Q: What does DFT-r2SCAN give for NaLi₂Au₃C₆ [R32, no. 155]?
A: The enthalpy of formation is 0.18 eV atom⁻¹.

In experiments on CaGeO3 (P-1), the formation enthalpy is -1280 kJ/mol (298 K, thermochemical tables).
Task: estimate the MACE-MPA-0 (machine-learned potential) result for CaGeO₃ perovskite [Pnma, no. 62].
Answer: enthalpy of formation -2.39 eV atom⁻¹